DFT results

[HSE06+D3] ThRh3 in Pm-3m: V/N = 16.3 Å³ per atom [experimental value: volume = 18.17 Å³/atom (diffraction)]
[r2SCAN meta-GGA] Th3P4-type Hf₃N₄: cell length a = 6.708 Å [experimental value: a = 6.701 Å (Th3P4 type)]
[vdW-DF-cx] monoclinic CdSiO₃: calculated minimum direct band gap = 2.73 eV [experimental value: band gap = 5.1 eV (powder, 10 K, synchrotron UV-VUV luminescence excitation edge)]
[PBEsol, Reuss's bound at 300 K, on the crystal relaxed again in that] B1 RbCl: bulk modulus K = 14 GPa [experimental value: bulk modulus = 15.58 GPa (NaCl structure, ultrasonic)]